{"compound": "KAlO2", "space_group": "Fd-3m", "method": "HSE", "calculated minimum direct band gap [eV]": 4.59}
{"compound": "Lu6Ge4O17", "space_group": "P2/c", "method": "HSE", "calculated minimum direct band gap [eV]": 5.38, "calculated E_gap with SO coupling [eV]": 5.36, "crystallographic density Dx [g/cm3]": 7.24, "decomposition energy (negative if stable) [meV atom⁻¹]": -8}
{"compound": "BeP2", "space_group": "C2/c", "method": "HSE", "calculated minimum direct band gap [eV]": 1.64, "crystallographic density Dx [g/cm3]": 2.51, "decomposition energy (negative if stable) [meV atom⁻¹]": -226, "experiment": "BeP2 (phase not stated): density 2.49 g/cm³"}
{"compound": "beta-tin tetraborate", "method": "HSE", "calculated minimum direct band gap [eV]": 5.42, "calculated E_gap with SO coupling [eV]": 4.73, "crystallographic density Dx [g/cm3]": 4.45, "decomposition energy (negative if stable) [meV atom⁻¹]": 10, "experiment": "density 4.44 g/cm³ (β, calculated from X-ray cell)"}
{"compound": "monoclinic AgAlTeS", "space_group": "Cc, monoclinic", "method": "HSE", "calculated minimum direct band gap [eV]": 2.43, "calculated E_gap with SO coupling [eV]": 2.37}
{"compound": "beta-MgMoO4", "space_group": "C2/m", "method": "HSE", "calculated minimum direct band gap [eV]": 5.22, "experiment": "band gap 4.97 eV (single crystal, optical absorption edge)"}
{"compound": "orthorhombic Ba3VO6", "space_group": "Cmc21, orthorhombic", "method": "HSE", "calculated minimum direct band gap [eV]": 1.15}
{"compound": "monoclinic BaSr4O5", "space_group": "C2/m, monoclinic", "method": "HSE", "calculated minimum direct band gap [eV]": 4.44, "calculated E_gap with SO coupling [eV]": 4.36}